DFT results

HSE run on Ag5Se2Cl (C2/m), +1.6% biaxial strain in the (001) plane finished: mean electron effective mass = 0.23 electron masses
HSE run on C10H8Br2F2N2Pd (P-1) (remark: doubtful) finished: mean electron effective mass = 1.88 electron masses
r²SCAN run on PbV2 (I4/mmm), using the V2Sn cell parameters finished: mean distance to the nearest neighbour = 2.633 Å, mean distance from the Pb site to its 10 nearest neighbours = 2.828 Å
GGA-PBEsol run on IrRh2Pt12 (I4/m), at 5 GPa finished: density of states within about 0.4 eV of the Fermi level = 1.484 states/eV per atom
GGA-PBEsol run on BCuTi (R3m) finished: volume = 11.4 Å³ per atom
HSE run on hexagonal TeZn (P63mc) finished: computed smallest direct gap = 2.177 eV, hole mass (harmonic mean over directions) = 0.289 m_e [expt.: TeZn (P63mc): band gap 2.3 eV (nanostructure, micro-photoluminescence of single nanowires at room temperature); TeZn (phase not stated): hole mass 0.6 m_e (directional geometric average mass)]
r²SCAN run on ordered ReS0.5Se0.5Te (R3m) (remark: doubtful: it includes the strain energy of another functional's geometry) finished: formation energy = 0.02 eV per atom
GGA-PBEsol run on AgCo8 (I4/mmm), using the Ir8Ag cell parameters finished: mean distance to the nearest neighbour = 2.524 Å, mean distance from the Co site to its 10 nearest neighbours = 2.679 Å